Simulation summary

compound; space group; case; experiment; theory; remark; result
orthorhombic Al1 In1 Mg1 S4; Imma; -; -; LDA; -; calculated VBM–CBM gap 1.45 eV
monoclinic O6 Si2 Ti1; C2/c; -; -; PBEsol; -; calculated VBM–CBM gap 3.33 eV
tetragonal Hf2 O8 Ti1 Zr1; P-42m; Ti_i^{0} defect, supercell of 24 atoms; -; PBEsol; -; maximum host-atom displacement 0.118 Å
TaW2Mo2; C2/m; -; -; EAM (force field); without LO-TO splitting; maximum zone-center phonon frequency (no LO-TO splitting) 237 cm⁻¹
monoclinic Co1 Ge2 Pd3 Si2; Pm; -; -; PBEsol; -; electronic density of states near the Fermi level (within about 0.4 eV) 0.327 states/eV per atom
orthorhombic Sn1 Te4 W1; Imma; -; -; PET-OMAD-S (machine-learned potential); -; formation energy 0.03 eV atom⁻¹
orthorhombic Al1 As2 In3 Sb2; Pmm2; -; -; PBE; -; "a-axis length 4.435 Å; b 8.947 Å; c-axis lattice parameter 6.307 Å; D_calc 5.074 g/cm^3; mean NN distance 2.662 Å; average distance between Sb and its 4 nearest neighbours 2.793 Å"
rhombohedral Mg1 O2 Zn1; R3m; V_O^{0} defect (next to 3 Mg and 1 Zn), pure-element reservoirs, 28-atom supercell; -; r²SCAN; doubtful: it includes the strain energy of another functional's geometry; ΔEf 5.93 eV
trigonal Ag2 In3; P-3m1; -; -; PBEsol; -; atomic volume 22.2 Å3/atom
C15 CaAl2; Fd-3m; -; -; LDA+SOC; -; electronic density of states near the Fermi level (within about 0.4 eV) 0.503 states/eV per atom
monoclinic Al3 Ga1 N4(010) slab; Cm; slab thickness = 6.3 Å; Al3 Ga1 N4 (alloy, P63mc): band gap = 5.2 eV (film, doped, 295 K, photoluminescence); LDA; -; calculated VBM–CBM gap 2.57 eV
tetragonal Be2 Ca1 Ge2; P4/nmm; -; -; PBEsol+D3(BJ); -; electronic density of states near the Fermi level (within about 0.2 eV) 0.140 states/eV per atom
monoclinic Al3 As2 Ga1 P2; Pm; -; -; SevenNet-0 (machine-learned potential); -; atomic volume 22.2 Å3/atom
tungsten phosphide (WP); -; film with its surfaces parallel to the (100) planes, approx. thickness 9 Å, C instead of the outermost P; -; PBE; -; vacuum work function 4.98 eV
monoclinic Ge1 O6 Si2; C2; Li_i^{0} defect, supercell of 36 atoms; -; PBE+D3(BJ); -; "calculated largest gap near EF 3.108 eV; calculated HOMO-LUMO gap 0.000 eV"
cubic Au1 Lu1 Sn1; F-43m; -; volume = 23.58 Å³/atom (diffraction); PBE; -; atomic volume 24.6 Å3/atom
Ag2Al3; C2/m; (001) surface, 5.0 Å film; -; PBE; -; surface energy per unit area 0.88 J/m²
orthorhombic palladium monosilicide(001) slab; -; slab thickness = 12.2 Å; -; PBEsol; -; "mean NN distance 2.420 Å; film thickness (nucleus to nucleus) 10.98 Å; separation of the closest pair of atoms 2.406 Å"
orthorhombic Mo3 S8 Ta1; Pmm2; V_S^{0} defect (site 1 of 4), pure-element reservoirs, 24-atom supercell; -; r2SCAN+rVV10; -; ΔEf 3.52 eV
arsenopyrite-type cobalt diantimonide(001) slab; -; slab thickness = 5.8 Å; -; PBE; -; electronic density of states near the Fermi level (within about 0.2 eV) 0.663 states/eV per atom
trigonal Ga3 In1 Se2 Te2; P3m1; Hg_Ga defect (site 2 of 3), 1 out of 12; -; PBE+D3(BJ); doubtful: the moment doesn't fit the electron count, so bands are partly filled on this k-mesh; "net spin magnetic moment per cell 0.522 Bohr magnetons; maximum site-projected spin moment 0.018 Bohr magnetons"
cubic Cl4 Cs1 K3; Pm-3m; V_K^{0} defect, supercell of 32 atoms; -; PBE; -; "mean radial displacement of the defect's first coordination shell (positive outward) 0.220 Å; maximum host-atom displacement 0.225 Å"
monoclinic Ag2 Cd1 Sn1(010) slab; P21/m; slab thickness = 7.2 Å; -; PBE; doubtful; electronic density of states near the Fermi level (within about 0.2 eV) 0.424 states/eV per atom
3C-silicon carbide; -; V_C^{0} defect, supercell of 54 atoms; undoped SiC (β, sphalerite, F-43m): band gap = 2.3 eV (298 K); LDA; -; "calculated largest gap near EF 1.429 eV; calculated HOMO-LUMO gap 0.000 eV"